[DFT-r2SCAN] Ag2 Al1 B1 S4 [No. 82] (remark: without LO-TO splitting): highest zone-center phonon = 603 cm⁻¹
[DFT-HSE06] Ca1 H1 I1 O4 [No. 1]: computed least direct gap = 5.14 eV
[r2SCAN+rVV10] Be1 Bi1 F5 [No. 1]: lowest optical vibration = 84 cm⁻¹, highest vibration at Γ, with the longitudinal shift = 936 cm⁻¹, total width of the hyperbolic ranges = 495 cm⁻¹, lowest polar vibration = 108 cm⁻¹
[DFT-PBEsol] Be2 Cu1 Pt1 [No. 225]: magnetic moment = 0.00 μB per atom
[DFT-HSE06] calcite-type indium(III) borate [No. 167]: computed least direct gap = 5.28 eV
[r2SCAN+rVV10] Ag1 Cd1 Rb1 S2 [No. 14]: magnetic moment = 0.00 μB per atom
[r2SCAN+rVV10] I1 Nb3 O7 [No. 40], spin-unpolarized: volume = 15.9 Å³ per atom
[r2SCAN+rVV10] ZrCl4 [Fdd2]: volume = 25.6 Å³ per atom; vs measured: ZrCl4 (P2/c): volume 27.82 Å³/atom (diffraction)